Calculated properties

* fcc Cu: GGA-PBEsol mean atomic volume 11.3 A^3/atom; vs experimental value: volume = 11.79 Å³/atom (293 K, diffraction)
* SnGeS3Se (space group P1, #1), -1.5% biaxial strain in the (001) plane: GGA-PBEsol mean atomic volume 25.9 A^3/atom